First-principles data

CdMg2HgSTe3 [Pmm2] by PBE -> density ρ 4.951 g cm⁻³, mean NN distance 2.675 angstrom, unit-cell edge length a 4.549 angstrom, cell parameter along the b axis 9.114 angstrom, c 6.282 angstrom, mean nearest-neighbour (NN) distance of mercury for a coordination number of 4 2.777 angstrom
monoclinic Ge2Bi2Te5 [Cm, #8] by PBEsol -> density ρ 7.079 g cm⁻³, mean NN distance 2.873 angstrom, unit-cell edge length a 13.55 angstrom, cell parameter along the b axis 6.098 angstrom, c 9.559 angstrom, ∠(a, c) of the conventional cell 134.5 ° [experimental value: Ge2Bi2Te5 (trigonal, P-3m1): density 7.244 g/cm³ (calculated from lattice parameters)]
monoclinic Ti2GeO6 [C2, #5] by PBEsol -> density ρ 2.920 g cm⁻³, mean NN distance 1.781 angstrom, cell parameter along the b axis 5.618 angstrom, ∠(a, c) of the conventional cell 93.78 °, mean nearest-neighbour (NN) distance of titanium for a coordination number of 4 1.812 angstrom
rhombohedral MoRb4Se3S [R3m, #160] by PBE -> density ρ 3.482 g cm⁻³, mean NN distance 2.867 angstrom, unit-cell edge length a 9.878 angstrom, c 11.97 angstrom, average distance from S to the nearest atom 2.286 angstrom, average distance from Se to the nearest atom 2.468 angstrom
chalcopyrite LiInTe2 [I-42d] by PBEsol -> density ρ 4.831 g cm⁻³, mean NN distance 2.744 angstrom, unit-cell edge length a 6.416 angstrom, c 12.59 angstrom, mean nearest-neighbour (NN) distance of lithium for a coordination number of 4 2.728 angstrom [experimental value: density 4.87 g/cm³ (tetragonal), a = 6.398, c = 12.46 Å]
hexagonal TlMgCl3 (thallium magnesium chloride) [P6_3/mmc, #194] by PBEsol -> density ρ 4.520 g cm⁻³, mean NN distance 2.664 angstrom, unit-cell edge length a 6.839 angstrom, c 6.078 angstrom, mean nearest-neighbour (NN) distance of thallium for a coordination number of 12 3.527 angstrom
In2AlGaO6 [R3] by PBE -> density ρ 6.241 g cm⁻³, mean NN distance 1.995 angstrom, unit-cell edge length a 5.286 angstrom, c 13.93 angstrom, mean nearest-neighbour (NN) distance of gallium for a coordination number of 6 2.059 angstrom, mean nearest-neighbour (NN) distance of aluminum for a coordination number of 6 1.967 angstrom
Ga12Te9Se2S [P31m] by PBE+D3(BJ) -> density ρ 5.306 g cm⁻³, mean NN distance 2.529 angstrom, unit-cell edge length a 6.921 angstrom, c 16.41 angstrom, mean nearest-neighbour (NN) distance of selenium for a coordination number of 3 2.562 angstrom, mean nearest-neighbour (NN) distance of sulfur for a coordination number of 3 2.433 angstrom
Bi4O4TeSe [Cmmm] by r2SCAN -> density ρ 9.386 g cm⁻³, mean NN distance 2.541 angstrom, unit-cell edge length a 5.582 angstrom, cell parameter along the b axis 12.56 angstrom, c 5.583 angstrom, mean nearest-neighbour (NN) distance of selenium for a coordination number of 20 3.622 angstrom
tetragonal BiInCs2Br4Cl2 [I4/mmm, #139] by PBE -> density ρ 3.953 g cm⁻³, mean NN distance 3.105 angstrom, unit-cell edge length a 8.485 angstrom, c 11.44 angstrom, mean nearest-neighbour (NN) distance of chlorine for a coordination number of 2 2.859 angstrom, mean nearest-neighbour (NN) distance of bromine for a coordination number of 2 3.000 angstrom
monoclinic ZnHg2Te2S [Cm, #8] by PBE -> density ρ 6.792 g cm⁻³, mean NN distance 2.554 angstrom, unit-cell edge length a 14.61 angstrom, cell parameter along the b axis 4.443 angstrom, c 6.258 angstrom, ∠(a, c) of the conventional cell 114.9 °
tetragonal MnTiBa2O6 [P4/mmm, #123] by PBEsol (remark: not the ground state) -> density ρ 6.444 g cm⁻³, mean NN distance 2.115 angstrom, unit-cell edge length a 5.547 angstrom, c 3.965 angstrom, mean nearest-neighbour (NN) distance of barium for a coordination number of 12 2.784 angstrom
trigonal TiO2 (titanium dioxide) [P3_121, #152] by PBEsol -> density ρ 2.245 g cm⁻³, unit-cell edge length a 5.712 angstrom, c 6.273 angstrom, mean nearest-neighbour (NN) distance of titanium for a coordination number of 4 1.808 angstrom [experimental value: TiO2 (rutile, P42/mnm): density 4.26 g/cm³ (white pigment)]
orthorhombic SbAsS3 [Pmn2_1, #31] by PBE+D3(BJ) -> density ρ 4.364 g cm⁻³, mean NN distance 2.411 angstrom, unit-cell edge length a 3.695 angstrom, cell parameter along the b axis 11.14 angstrom, c 10.83 angstrom, mean nearest-neighbour (NN) distance of antimony for a coordination number of 3 2.574 angstrom [experimental value: SbAsS3 (getchellite, P21/c): density 4.01 g/cm³ (X-ray density from cell)]
cubic ScLa3 [Pm-3m, #221] by PBEsol -> density ρ 6.089 g cm⁻³, mean NN distance 3.544 angstrom, unit-cell edge length a 5.012 angstrom, mean nearest-neighbour (NN) distance of lanthanum for a coordination number of 12 3.544 angstrom, mean nearest-neighbour (NN) distance of scandium for a coordination number of 12 3.544 angstrom
tetragonal CdZnS2 [P-4m2, #115] by PBEsol -> density ρ 4.613 g cm⁻³, mean NN distance 2.380 angstrom, mean nearest-neighbour (NN) distance of cadmium for a coordination number of 4 2.503 angstrom, mean nearest-neighbour (NN) distance of zinc for a coordination number of 4 2.339 angstrom